First-principles data

Task: estimate the r2SCAN meta-GGA result for the (001) surface of Sr3Nb2O7 [I4/mmm] (remark: on (001), next to O and Sr).
Answer: kinetic barrier to dissociation of surface-bound H2 with the r2SCAN meta-GGA 0.15 eV, r²SCAN barrier height E_b for dissociative chemisorption of gaseous H2 0.007 eV, dissociative chemisorption energy of H2 with fragments on neighbouring sites at the r²SCAN level -0.07 eV and DFT-r2SCAN transition-state energy for bond cleavage in H2 0.01 eV

Task: estimate the r2SCAN meta-GGA result for Ni4Ca4Ge3 [Cmcm, #63].
Answer: modulus of rigidity (G) 33 GPa and modulus of elasticity in tension 87 GPa

When SnCu3 (Pmmn) is measured, the shear modulus is 41.69 GPa (293 K, from Young's modulus and Poisson's ratio measured in compression) and the Young's modulus is 108.3 GPa (293 K, static compression test).
Task: estimate the r2SCAN+rVV10 result for ε-SnCu3 [Pmmn, #59].
Answer: modulus of rigidity (G) 48 GPa and modulus of elasticity in tension 129 GPa

Q: What does r2SCANh give for Al16Ag15LiSe8S24 [P1, #1]?
A: The calculated bandgap energy is 3.03 eV.

Task: estimate the r2SCAN meta-GGA result for WGe [P213, #198].
Answer: modulus of rigidity (G) 124 GPa and modulus of elasticity in tension 315 GPa

Task: estimate the r2SCAN+rVV10 result for copper cadmium germanium sulfide [I-42m, #121].
Answer: formation enthalpy -0.52 eV per atom

Experiment gives Ta2Mg4O9 (P-3c1) a volume of 10.82 Å³/atom (diffraction).
Q: What does r2SCAN meta-GGA give for Ta2Mg4O9 [P3c1, #158]?
A: The V/N is 10.8 Å³/atom.

Q: What does r2SCAN meta-GGA give for a (110)-oriented Ga11Fe4Mn9 surface [Cmmm, #65]?
A: The surface energy per unit area is 1.32 J m⁻².

Q: What does r2SCAN+U+rVV10 give for the (21-2) surface of InMoO3 [P21/m]?
A: The surface energy per unit area is 0.99 J m⁻².

Q: What does r2SCAN+U give for Cu2Ge3O8 [C2/m, #12]?
A: The formation enthalpy is -1.52 eV per atom.

Q: What does HSE06 hybrid DFT give for Ba3Ta2O8 [R-3m]?
A: The calculated bandgap energy is 6.06 eV.

Task: estimate the r2SCAN+rVV10 result for LuPt2Cu3 [R3m].
Answer: K_0 162 GPa

Task: estimate the r2SCAN+rVV10 result for lithium hexafluoroarsenate [R-3, #148].
Answer: calculated bandgap energy 6.74 eV

Task: estimate the r2SCAN meta-GGA result for hydrogen in an interstitial position in hcp zinc.
Answer: E_bind (single H interstitial) -0.84 eV, ΔV_rel(H_i) 10.6 Å³ and change in total magnetic moment of the cell on adding one H atom 0.00 μB

Q: What does G0W0@r2SCAN, before the exciton give for boron carbide [Cm, #8]?
A: The calculated QP gap E_g (G₀W₀, no e–h interaction) is 4.04 eV.

Task: estimate the r2SCAN meta-GGA result for columbite magnesium niobate (gap: HSE06, wavelength: 589, thickness: 500).
Answer: calculated Kane energy parameter of the lowest vertical band-to-band transition 0.00 eV

Q: What does DFT (PBEsol) give for a (210)-oriented In2SbSe surface [P4/mmm, #123]?
A: The surface energy per unit area is 0.41 J m⁻².

Q: What does r2SCAN+rVV10 give for AlGa10CdHf4 [P4mm, #99]?
A: The calculated bandgap energy is 0.00 eV.

Task: estimate the DFT (PBEsol) result for orthorhombic perovskite strontium zirconate [Pnma, #62].
Answer: shallow-donor binding energy in the hydrogenic effective-mass approximation 10.5 meV, effective donor Bohr radius a_D 18.1 Å and effective static dielectric constant seen by a point charge 37.9

Q: What does r2SCAN+U with 2.5 eV on V give for a (001)-oriented V2HfO6 surface [C2/m, #12] (on: cation, u: V 2.5)?
A: The adsorption energy for NH3 bound to a cationic metal or metalloid centre is -0.92 eV.

Q: What does G0W0@r2SCAN, with the vacuum from r2SCAN give for a (011)-oriented cristobalite-type phosphorus oxynitride surface [I212121, #24] (atoms: as cut)?
A: The G₀W₀ ionisation potential (IP) is 9.55 eV and the electron affinity from one-shot GW is 1.49 eV.

Measurements on CsAsSe2 (P21/c) find a volume of 33.99 Å³/atom (292 K, diffraction).
Q: What does r2SCAN meta-GGA give for CsAsSe2 [P21/c, #14]?
A: The V/N is 35.4 Å³/atom.

Q: What does a fit to the RPA's screening (on r2SCAN's bands) give for BiZnO3 [R3]?
A: The range-separation parameter of the model dielectric function is 1.38 Å⁻¹.

Task: estimate the r2SCAN meta-GGA result for a (130)-oriented CoFe5 surface [Cmmm, #65].
Answer: surface energy per unit area 2.64 J m⁻²